When a (012)-oriented TaRhGe surface [Pnma] is calculated with r2SCAN meta-GGA, the γ_surf is 2.19 J m⁻².
We ran r2SCAN meta-GGA on LaGdO2 [R-3m] and found that its modulus of rigidity (G) is 79 GPa and its Young's modulus of elasticity is 196 GPa.
When YNb₂Fe₉ [R-3m] is calculated with r2SCAN meta-GGA, the maximum local magnetic moment is 2.69 Bohr magnetons, the magnetic polarization J is 1.26 T, the modulus of the electron spin polarization P(EF) is 12 % and the lowest energy among non-FM spin configurations, referenced to FM is 34 meV per magnetic atom.
We ran diffusion Monte Carlo on cohesion (with LDA's fixed nodes) on chalcopyrite BeSiP₂ and found that its diffusion Monte Carlo cohesive energy is 4.16 eV atom⁻¹.
When Y₃InO₆ [R-3] is calculated with HSE06 hybrid DFT, the calculated bandgap energy is 5.20 eV. Measurements on Y1.5In0.5O3 (alloy, Ia-3) find a band gap of 4.7 eV (film, UV-vis transmission).
We ran r2SCAN meta-GGA on Zr₃Ni₄Sb₄ [I-42m] and found that its ΔEf is -0.73 eV atom⁻¹.
We ran G0W0 with the Bethe-Salpeter equation (from r2SCAN) on C14H9N2Cl [P21] and found that its lowest direct exciton energy (G0W0+BSE) is 2.83 eV, its calculated exciton binding energy included in the optical gap is 1.67 eV and its lowest singlet exciton binding energy based on G0W0 quasiparticle energies is 1.67 eV.
When a (041)-oriented Y₃Cu₂ surface [Cmmm] is calculated with r2SCAN meta-GGA, the γ_surf is 1.13 J m⁻².
We ran r2SCAN+DMFT at 600 K with a fixed double counting on Mn₂RuAl [F-43m] and found that its relative DMFT spectral weight of the magnetic ions at the poorer gap edge (taken as 0 for no gap or a gap set by a wide band) is 0.00 %.
We ran r2SCAN meta-GGA on Ru3Si [P4/mmm] and found that its ρ is 10.59 g cm⁻³, its energy relative to the most stable decomposition products is 76 meV/atom, its cohesive energy is 6.14 eV atom⁻¹ and its electronic density of states at the Fermi level N(EF) is 0.61 per eV per atom.
When ScTe₂ [P-3m1] is calculated with r2SCAN+rVV10, the incompressibility is 28 GPa.
We ran GGA-PBEsol on a (130)-oriented Hf₃Fe₂Si₃ surface [Cmcm] (no spin) and found that its vacuum work function is 4.39 eV.
When MgW₂O₆ [Pmn2₁] is calculated with r2SCAN+U, the calculated bandgap energy is 0.83 eV.
When GdCr₂Ge₂C [P4/mmm] is calculated with r2SCAN meta-GGA, the volume per atom is 14.9 Å3/atom.
We ran HSE06 hybrid DFT on HfTa₂B₄ [Immm] and found that its bulk modulus K at the HSE06 level is 290 GPa, its shear modulus calculated with the HSE06 hybrid functional is 246 GPa and its modulus of elasticity (HSE06) is 575 GPa.
When a (010)-oriented Zr₂CuGe₄ surface [Cmcm] is calculated with r2SCAN meta-GGA, the vacuum work function is 4.22 eV.
When kyanite (Al₂SiO₅) is calculated with HSE06 hybrid DFT, the calculated direct band gap is 7.82 eV. When Al2SiO5 (P-1) is measured, the band gap is 9.4 eV (kyanite, 300 K, normal-incidence specular reflectance).
When orthorhombic SrCuO₂ is calculated with r2SCAN+U, the modulus of rigidity (G) is 48 GPa and the Young's modulus of elasticity is 125 GPa.
We ran r2SCAN meta-GGA on a (20-25)-oriented Mo₆Fe₇ surface [R-3m] and found that its vacuum work function is 4.42 eV.
When BaMnGaF₇ [C2/c] is calculated with r2SCAN+U, the ρ is 4.92 g cm⁻³ and the energy relative to the most stable decomposition products is -4 meV/atom.
When FeAlGe [Fddd] is calculated with r2SCAN meta-GGA, the calculated bandgap energy is 0.00 eV.
When Ca₂PF [Pmmn] is calculated with r2SCAN meta-GGA, the incompressibility is 60 GPa.
We ran r2SCAN+U on MoO₂ [Pnma] and found that its net spin moment is 0.67 μB per atom.
When Cu₂CoSiO₅ [C2/m] is calculated with r2SCAN+U, the incompressibility is 127 GPa.
We ran r2SCAN meta-GGA on YNi5 [P6/mmm] and found that its ΔEf is -0.29 eV atom⁻¹. Measurements on it find a formation enthalpy of -204.6 kJ/mol (298 K, experimental value quoted from Pasturel et al.).
When Sb₂O₃ [Fd-3m] is calculated with HSE06 hybrid DFT, the calculated direct band gap is 4.52 eV. Experimentally, Sb2O3 (orthorhombic, Pccn) has an optical gap of 3.3 eV.
We ran derived from DFT (r2SCAN) on Na₂CdCl₄ [Pbam] and found that its band gap of the r2SCAN starting point for G0W0 is 4.39 eV.
We ran GGA-PBEsol on Zr₃V₄Fe₂ [P-1] and found that its calculated bandgap energy is 0.00 eV.
We ran r2SCAN+rVV10 on Tl₂S₃ [Cc] and found that its modulus of rigidity (G) is 11 GPa and its Young's modulus of elasticity is 29 GPa.
When HoMn₆Sn₆ [P6/mmm] is calculated with r2SCAN meta-GGA (remark: 4f moments left out; the magnetic order is undecided), the net spin moment is 0.00 μB per atom. As measured, it has a saturation moment per atom of 0.2508 μB (10 K, magnetization).
When Sr₂Cu₂CoO₂S₂ [I4/mmm] is calculated with r2SCAN meta-GGA, the incompressibility is 90 GPa.
We ran r2SCAN meta-GGA on Ag₂CdSiO₄ [I-4] and found that its net spin moment is 0.00 μB per atom.